Compound & System & Functional & Volume per atom [Å^3/atom] & measured \\
\hline
silver (Ag) & at 1.5 GPa & r²SCAN & 17 & Ag (Fm-3m) at ambient pressure: volume = 16.87 Å³/atom (diffraction) \\